Task: estimate the r2SCAN+U result for mullite-type YMn2O5.
Answer: formation energy -2.67 eV/atom

Q: What does r²SCAN give for Sr2Cu6P5 (I4/mmm, no. 139)?
A: The formation energy is -0.53 eV/atom.

Q: What does r2SCAN+D4 give for C14H12O3N4 (P21)?
A: The formation energy is -0.08 eV/atom.

Task: estimate the r²SCAN result for Li2TiN2 (P-3m1, no. 164).
Answer: formation energy -1.23 eV/atom

Task: estimate the r²SCAN result for BaPd2InSn (P4/nmm, no. 129).
Answer: formation energy -0.72 eV/atom

Task: estimate the r²SCAN result for half-Heusler yttrium platinum antimonide.
Answer: formation energy -1.36 eV/atom

Q: What does r²SCAN give for TiTa4 (C2/m, no. 12)?
A: The formation energy is 0.04 eV/atom.

Task: estimate the r²SCAN result for Mo3Mn3B4 (Amm2, no. 38).
Answer: formation energy -0.44 eV/atom

Task: estimate the r2SCAN+rVV10 result for Mg3HgTe4 (P-43m).
Answer: formation energy -0.80 eV/atom

Task: estimate the r²SCAN result for CuGeON (Pmc2_1, no. 26).
Answer: formation energy -0.63 eV/atom

Q: What does r2SCAN+rVV10 give for TiSe (titanium monoselenide) (Pnma, no. 62)?
A: The formation energy is -1.30 eV/atom.
Experiment gives TiSe (phase not stated) a formation enthalpy of -1.15 eV/atom (298.15 K, provisional value, uncertainty 42 kJ/mol, phase homogeneity range uncertain, calorimetry).

Q: What does r²SCAN give for Ru3Pt (P-6m2, no. 187)?
A: The formation energy is 0.00 eV/atom.

Task: estimate the r²SCAN result for MnNiSi (Pnma).
Answer: formation energy -0.53 eV/atom

Task: estimate the r2SCAN+U result for SrCrF4 (I4/mcm, no. 140).
Answer: formation energy -3.50 eV/atom

Q: What does r²SCAN give for orthorhombic dicalcium germanide?
A: The formation energy is -0.73 eV/atom.

Q: What does r²SCAN give for Gd3YO6 (R-3)?
A: The formation energy is -3.75 eV/atom.

Q: What does r²SCAN give for LaScGe (I4/mmm, no. 139)?
A: The formation energy is -0.83 eV/atom.

Q: What does r2SCAN+rVV10 give for AgCuHgSnTe4 (I-4, no. 82)?
A: The formation energy is -0.15 eV/atom.

Task: estimate the r²SCAN result for DyAuGe (P6_3mc, no. 186).
Answer: formation energy -0.93 eV/atom

Q: What does r2SCAN+rVV10 give for ordered In0.5Ga1.5O3 (Cm, no. 8)?
A: The formation energy is -1.99 eV/atom.

Task: estimate the r²SCAN result for HfMn6Sn6 (P6/mmm, no. 191).
Answer: formation energy -0.10 eV/atom

Q: What does GGA-PBEsol give for Fe4Al3Si (P4/mmm)?
A: The formation energy is -0.43 eV/atom.

Q: What does r²SCAN give for TiMn3 (Cm, no. 8)?
A: The formation energy is -0.08 eV/atom.

Q: What does r2SCAN+U+rVV10 give for CaCo4(TeO3)4Br2 (C2/c, no. 15)?
A: The formation energy is -1.40 eV/atom.

Task: estimate the r²SCAN result for Co3N (tricobalt nitride) (P6_322, no. 182).
Answer: formation energy 0.17 eV/atom

Q: What does r2SCAN+rVV10 give for Ni2GaGe (P2_1, no. 4)?
A: The formation energy is -0.30 eV/atom.

Task: estimate the r²SCAN result for Sc6Au5Cd (Cmmm).
Answer: formation energy -0.77 eV/atom

Task: estimate the r²SCAN result for half-Heusler lithium zinc nitride.
Answer: formation energy -0.39 eV/atom
Measurements on it find a formation enthalpy of -137 kJ/mol (powder, high-temperature oxide melt drop solution calorimetry).

Q: What does r²SCAN give for MnPd15Sn4 (P4/mmm, no. 123)?
A: The formation energy is -0.46 eV/atom.

Task: estimate the HSE result for PtCrO4 (I4_1md, no. 109).
Answer: formation energy -1.19 eV/atom

Q: What does r²SCAN give for CePd2GaSi (P4/nmm)?
A: The formation energy is -0.90 eV/atom.

Task: estimate the r²SCAN result for CaY6Si2S14 (P3).
Answer: formation energy -1.95 eV/atom